r2SCAN run on LaRhSn5 (P4/mmm, tetragonal), neutral V(Sn) (12-fold site), 28-atom simulation cell finished: mean radial shift ⟨Δr⟩ of the defect's first neighbours (negative if inward) = -0.067 Å, largest displacement of a host atom = 0.116 Å
r2SCAN run on CoNi3Si4 (R3, rhombohedral), neutral Si(Ni), 32-atom simulation cell finished: near-Fermi-level density of states (DOS, window half-width ≈ 0.4 eV) = 0.365 states/eV per atom
PBEsol+D3 run on CaH2 (Fm-3m) finished: cell volume per atom = 12.6 Å^3/atom; vs expt.: CaH2 (Pnma): volume 12.25 Å³/atom (150 K, diffraction)
PBEsol run on Ni3PdAu3In2 (Cm, monoclinic) finished: near-Fermi-level density of states (DOS, window half-width ≈ 0.4 eV) = 0.650 states/eV per atom, G_H = 32.23 GPa, Young's modulus E in the Hill approximation = 90.82 GPa, maximum phonon frequency at Γ (simulation cell) = 202.5 1/cm, enthalpy of mixing ΔH_mix from the C2/m end members Pd4Au3In2 and Ni4Au3In2 = 16.73 meV/atom, Voigt-Reuss-Hill Poisson ratio ν_VRH = 0.409
PBEsol run on Li2CN2 (I4/mmm, tetragonal), (1 0 0) facet, 5.5 Å thick finished: valence band maximum below the vacuum level = 4.89 eV
PBEsol+D3 run on NaAgTeI6 (R3, rhombohedral) (remark: doubtful) finished: hole effective mass (harmonic mean over directions) = 0.941 mₑ
r²SCANh run on orthorhombic FeSi2, Nb(Fe) (site 2 of 2), 1-in-16 replacement finished: calculated widest DOS gap near the Fermi level E_F = 1.034 eV, calculated energy gap between occupied and unoccupied states = 1.034 eV, total spin magnetic moment of the cell = 1 Bohr magnetons, maximum site-projected spin moment = 1.308 Bohr magnetons; vs expt.: undoped FeSi2 (orthorhombic β, Cmce): band gap 0.85 eV (298 K, direct)
r2SCAN run on Pb7S3SeTe3 (Cm, monoclinic), neutral V(Pb) (site 6 of 7), 42-atom simulation cell finished: calculated widest DOS gap near the Fermi level E_F = 1.079 eV, calculated energy gap between occupied and unoccupied states = 0.000 eV
r2SCAN run on Zr2Ta3WC6 (P-3m1), neutral W-on-Zr antisite, 36-atom cell (remark: doubtful: the cells may differ in a second way, such as a distortion that only some of them made, so their differences needn't come from the stated change) finished: near-Fermi-level density of states (DOS, window half-width ≈ 0.4 eV) = 0.282 states/eV per atom
r²SCANh run on SnGe4Si (Cm, monoclinic), neutral Sn(Ge) (site 8 of 8), 36-atom simulation cell finished: calculated widest DOS gap near the Fermi level E_F = 0.764 eV, calculated energy gap between occupied and unoccupied states = 0.764 eV
HSE06 run on Cu2ZnGeTe4 (I-4, tetragonal) (remark: doubtful) finished: calculated widest DOS gap near the Fermi level E_F = 0.781 eV, calculated energy gap between occupied and unoccupied states = 0.781 eV
r2SCAN run on CaY2Zn2 (P4/mbm, tetragonal) finished: near-Fermi-level density of states (DOS, window half-width ≈ 0.2 eV) = 1.048 states/eV per atom